Computed values

With DFT-PBEsol, we obtain for Hf$_{\mathrm{Sc}}$ in Y$_3$ScO$_6$ (Cmc2$_1$) (1 in every 4 substituted) a substitution energy of 1.79 eV.
Calculations on Y2PtSi (Amm2) with GAM yield a density of states within about 0.4 eV of the Fermi level of 0.756 states/eV per atom.
With hybrid DFT (HSE06), we obtain for Ag$_2$PdO$_2$ (C2/m) an energy of formation of -0.19 eV/atom.
With DFT (r2SCAN), we obtain for Nb$_{\mathrm{As}}$ in tantalum arsenide (TaAs) (I4$_1$md) (1 in every 18 substituted) a lattice constant c of 11.55 Å, a mean distance from the doped site to its 6 nearest neighbours of 2.692 Å and a change in volume per atom of 0.640 %.
Experiment gives GaS (P63/mmc) a band gap of 2.4 eV (approximate). Calculations on GaS (Pnnm) with hybrid DFT (HSE06) yield a calculated band gap of 2.64 eV.
Calculations on neutral C$_{\mathrm{i}}$ in Zr$_4$AuSnC$_2$ (P-6m2) (32-atom supercell, elemental reference states) with DFT (r2SCAN) yield a defect formation energy of 0.99 eV.
With mBEEF, we obtain for L12 PdCu$_3$ (Pm-3m) a density of states within about 0.2 eV of the Fermi level of 0.373 states/eV per atom and a mean Fermi velocity of 7.128 10⁵ m/s.
Calculations on Sn$_{\mathrm{Ge}}$ in Sc$_4$GeN$_3$ (P6$_3$/mmc) (1 in every 6 substituted) with hybrid DFT (HSE06) yield a density of states within about 0.4 eV of the Fermi level of 0.160 states/eV per atom.
With hybrid DFT (HSE06), we obtain for a Nb$_5$Sn(100) slab (Cmmm) (6.9-Å-thick slab) (remark: doubtful: it includes the strain energy of another functional's geometry) a surface energy of 2.28 J/m2.
With DFT-PBEsol, we obtain for Ca2Ag (I4/mmm) a density of states within about 0.4 eV of the Fermi level of 0.835 states/eV per atom.
Calculations on BaNb$_7$O$_9$ (P4/mmm) with hybrid DFT (HSE06) yield a density of states within about 0.4 eV of the Fermi level of 0.166 states/eV per atom.
With DFT (r2SCAN), we obtain for a CrTiSiN(11-20) slab (R3m) (7.2-Å-thick slab) a net moment of 0.70 μB/atom.
With PET-MAD-S 1.6 (machine-learned potential), we obtain for a Ti$_3$NbC$_2$N$_2$(11-20) slab (R3m) (6.1-Å-thick slab) a surface energy of 3.24 J/m2.
With HSEsol, we obtain for Rh$_{\mathrm{Ti}}$ (15-fold site) in Ti$_5$Ge$_3$ (P6$_3$/mcm) (1 in every 20 substituted) a density of states within about 0.4 eV of the Fermi level of 0.469 states/eV per atom.
As measured, bulk HfCuGe2 (P4/nmm) has a band gap of 0 eV (a metal, no gap). With hybrid DFT (HSE06), we obtain for a HfCuGe$_2$(100) slab (P4/nmm) (7.5-Å-thick slab) a calculated band gap of 0.00 eV.
With hybrid DFT (HSE06), we obtain for neutral V$_{\mathrm{Br}}$ in FrHClBr (Pm) (32 atoms/cell) a calculated widest gap near the Fermi level of 3.303 eV, a calculated gap between filled and empty levels of 3.303 eV, a net spin moment of the cell of 1 μB and a largest spin moment on one atom of 0.300 μB.
Calculations on Co$_4$Ga$_3$Ge (P4/mmm) with DFT (r2SCAN) yield a net moment of 0.29 μB/atom.
Calculations on delafossite LaCuO$_2$ with DSH yield a calculated widest gap near the Fermi level of 4.772 eV and a calculated gap between filled and empty levels of 4.772 eV.
With DFT (r2SCAN), we obtain for a Ca$_2$MnBiO$_6$(010) slab (C2/m) (8.3-Å-thick slab) (remark: not the ground state) a work function of 4.95 eV.
With BEEF-vdW, we obtain for Ga$_{\mathrm{B}}$ in diiron boride (Fe$_2$B) (I4/mcm) (25% Ga substitution) a density of states within about 0.4 eV of the Fermi level of 0.705 states/eV per atom, a spin polarisation near the Fermi level of -41.28 %, a net spin moment of the cell of 17.14 μB and a largest spin moment on one atom of 2.223 μB.
Calculations on neutral V$_{\mathrm{Ba}}$ in BaCa$_2$LaCu (P4/mmm) (30 atoms/cell) with DFT-PBEsol yield a mean outward shift of the defect site's first shell of neighbours of -0.080 Å and a largest shift of a host atom of 0.301 Å.
Calculations on a neutral Sr vacancy in Sr2MgIr3Sb4 (P-4m2) (30-atom cell, from the pure elements) with r2SCAN+SOC (remark: doubtful: it includes the strain energy of another functional's geometry) yield a defect formation energy of 3.74 eV.
With DFT (LDA), we obtain for P substituting for Si (site 1 of 8) in SnSi8C (P1) (1 in 32) a calculated gap between filled and empty levels of 0.000 eV.
Calculations on Lu substituting for Sr in SrBi2O4 (C2/m) (1 in 4) with HSE06+D3(BJ) yield a calculated widest gap near the Fermi level of 3.272 eV and a calculated gap between filled and empty levels of 0.000 eV.
Calculations on Mn$_3$Sn (P6$_3$/mmc) with PBEsol+DMFT yield a largest lasting moment of a d shell in the paramagnet of 2.019 μB and a largest instantaneous moment of a d shell of 2.688 μB.
With hybrid DFT (HSE06), we obtain for the (100) surface of HfTaSi (P4/nmm) (7.6 Å film) a work function of 4.24 eV.
With hybrid DFT (HSE06), we obtain for neutral Al$_{\mathrm{Ga}}$ (site 6 of 7) in Ga$_7$AlN$_6$P$_2$ (Cm) (32-atom supercell, elemental reference states) (remark: doubtful: it includes the strain energy of another functional's geometry) a defect formation energy of -1.17 eV.
With PBEsol+DMFT, we obtain for a sheet of SnMoSe4 (Cm) (1 layer) a largest lasting moment of a d shell in the paramagnet of 0.177 μB, a largest instantaneous moment of a d shell of 1.802 μB and a mass enhancement of the quasiparticles of 1.115.
With DFT-PBEsol, we obtain for MoWPt$_4$Ni$_3$ (Cm) an energy of formation of -0.28 eV/atom.
Calculations on Li$_{\mathrm{Sc}}$ in monoclinic wolframite scandium niobate (1 in every 8 substituted) with r2SCAN+rVV10 yield a net spin moment of the cell of 2 μB and a largest spin moment on one atom of 0.652 μB.
Calculations on Rh$_{\mathrm{V}}$ in D022 vanadium trialuminide (1 in every 9 substituted) with HISS yield a density of states within about 0.4 eV of the Fermi level of 0.129 states/eV per atom.
With hybrid DFT (HSE06), we obtain for the (001) surface of ZrNi4P2 (P42/mnm) (7.1 Å film) a density of states within about 0.2 eV of the Fermi level of 0.458 states/eV per atom.